Simulation summary

Within optB88-vdW, a 2D sheet of FeCoO4 (space group P2/m) (2L) is found to have a DOS near EF (about ±0.2 eV) of 0.643 states/eV per atom, a spin polarisation in the vicinity of the Fermi level of -78.68 % and a largest atomic spin magnetic moment of 2.039 Bohr magnetons. CSi5 (space group I-4m2) was studied in DFT-PBEsol, where its DOS near EF (about ±0.4 eV) equals 0.104 states/eV per atom. A neutral Ga monovacancy (VGa) (site 4 of 5) in InGa5P6 (space group P1) (24-atom supercell) was studied in DFT-HSE06, where its calculated widest band gap in the vicinity of the Fermi level equals 1.011 eV, its calculated E_gap (HOMO-LUMO) equals 0.000 eV, its total magnetization of the cell equals 1.006 Bohr magnetons and its largest atomic spin magnetic moment equals 0.189 Bohr magnetons. Within DFT-r2SCAN, a (11-20) slab of InGa2AsSb2 (space group P3m1) (8.8 Å thick) is found to have a calculated VBM–CBM gap of 0.99 eV. rock salt calcium telluride (space group Fm-3m) was studied in PET-MAD-S 1.6 (machine-learned potential), where its cell volume per atom equals 32.6 Å³ per atom. In experiments on it, the volume is 31.93 Å³/atom (diffraction). A (100) slab of lithium calcium silicate (space group I-42m) (5.0 Å thick) was studied in DFT-r2SCAN, where its surface energy equals 1.10 J m-2. bismuth oxide bromide (space group Pnma) was studied in SevenNet-0 (machine-learned potential), where its cell volume per atom equals 22.9 Å³ per atom. Experiment gives BiOBr (P4/nmm) a volume of 20.64 Å³/atom (diffraction). Within DFT-PBE, the (010) surface of Mg3ZnO4 (space group C2/m) (6.0 Å film) is found to have an electron affinity of 3.40 eV. Within HSE06@PBE, Se substituting for Cl (site 2 of 4) in SbI3Cl8 (space group P-1) (1 in 24) is found to have a calculated widest band gap in the vicinity of the Fermi level of 1.187 eV, a calculated E_gap (HOMO-LUMO) of 1.187 eV, a total magnetization of the cell of 1 Bohr magnetons and a largest atomic spin magnetic moment of 0.304 Bohr magnetons. Within DFT-PBEsol, a neutral O monovacancy (VO) (site 5 of 8) in silicon dioxide (space group P1) (in the silicon-rich limit, using a cell of 24 atoms) is found to have a defect formation enthalpy ΔHf of 1.42 eV. Within DFT-PBEsol, BeCdHg2Zn4Se4Te4 (space group Fmm2) is found to have a calculated density of 6.319 g/cm^3, an average nearest-neighbor distance ⟨dNN⟩ of 2.480 Å, a lattice parameter a of 8.443 Å, a unit cell dimension b of 16.95 Å, a unit-cell edge length c of 11.83 Å and a mean separation ⟨d⟩ between cadmium and its 4 closest neighbors of 2.696 Å. A Li-for-Cu substitution (LiCu) in W2CuAl5 (space group Cmmm) (+1.6% (110) epitaxial strain, dopant fraction 1/4) was studied in DFT (LDA), where its DOS near EF (about ±0.4 eV) equals 0.207 states/eV per atom. The (11-20) surface of PbSnSSe (space group R3m) (8.4 Å film) was studied in DFT-HSE06, where its calculated smallest direct gap equals 1.529 eV. The (001) surface of rock-salt LuBi (space group Fm-3m) (9.2 Å film) was studied in WC, where its DOS near EF (about ±0.2 eV) equals 0.153 states/eV per atom. The (110) surface of IrRhNiAl3 (space group P4mm) (8.4 Å film) was studied in DFT-PBE, where its vacuum work function equals 4.86 eV. A (111) slab of ruthenium metal (roughly 13 Å in thickness, outermost Ru sites occupied by Ni) was studied in DFT (LDA), where its calculated VBM–CBM gap equals 0.00 eV. A sheet of WMoSe2Te2 (space group Pm) (1 layer) was studied in DFT (LDA), where its calculated VBM–CBM gap equals 1.34 eV. PdNi2 (space group I4/mmm) was studied in DFT-PBE, where its compression modulus equals 181 GPa. A (100) slab of Fe2Ni3 (space group C2/m) (3.5 Å thick) was studied in DFT (LDA), where its DOS near EF (about ±0.2 eV) equals 1.337 states/eV per atom, its spin polarisation in the vicinity of the Fermi level equals -61.75 % and its largest atomic spin magnetic moment equals 2.666 Bohr magnetons. Within DFT-PBEsol, GaAlPSb (space group R3m) is found to have a DOS near EF (about ±0.4 eV) of 0.063 states/eV per atom. TiTaC2 (space group R-3m) was studied in MACE-MPA-0 (machine-learned potential), where its cell volume per atom equals 10.7 Å³ per atom. Within DFT-PBE, a (010) slab of CoNiGe2 (space group Pmc21) (5.9 Å thick) is found to have a DOS near EF (about ±0.2 eV) of 0.479 states/eV per atom. A (100) slab of ordered PdGe0.5Si0.5 (space group Pmn21) (5.2 Å thick) was studied in PET-OMAD-S (machine-learned potential), where its surface energy equals 1.36 J m-2. GaAlSb2 (space group Cm) was studied in DFT-PBE, where its DOS near EF (about ±0.2 eV) equals 0.398 states/eV per atom. A (010) slab of ordered Zr0.5Ti0.5O2 (space group P21/m) (5.4 Å thick) was studied in DFT-PBEsol, where its electron affinity equals 3.89 eV. Within r2SCAN+D3(BJ), an As-for-Se substitution (AsSe) (site 1 of 3) in In3GaTeSe3 (space group P3m1) (on 1 of 12 sublattice sites) (remark: doubtful) is found to have an energy of substitution of 1.25 eV. Within PBE0, a C-for-N substitution (CN) (next to 2 Al and 2 Ga) in ordered Ga0.2Al0.8N (space group Imm2) (20% C doping) (remark: doubtful) is found to have a calculated widest band gap in the vicinity of the Fermi level of 1.453 eV, a total magnetization of the cell of 0.239 Bohr magnetons and a largest atomic spin magnetic moment of 0.066 Bohr magnetons. Within DFT-r2SCAN, the (010) surface of Na2ZnHfO4 (space group C2/m) (6.3 Å film) is found to have a surface energy of 1.43 J m-2. A (0001) slab of beta-germanium(IV) nitride (6.2 Å thick) was studied in DFT-PBEsol, where its average nearest-neighbor distance ⟨dNN⟩ equals 1.782 Å, its film thickness t from the outermost nuclear positions equals 5.253 Å and its minimum distance between any two atoms equals 1.731 Å. Within MACE-MPA-0 (machine-learned potential), a neutral O vacancy (next to 3 Mg and 3 Zn) in Mg5Zn2O7 (space group C2/m) (56-atom cell, from the pure elements) is found to have a defect formation enthalpy ΔHf of 5.40 eV. A (11-20) slab of ordered Ga0.2Al0.8As (space group R3m) (4.1 Å thick) was studied in PBE+D3(BJ), where its E_vac − E_VBM equals 5.64 eV. The (0001) surface of hexagonal Gd2O3 (space group P-3m1) (17.3 Å film) was studied in DFT (LDA), where its magnetic moment equals 2.80 μB per atom.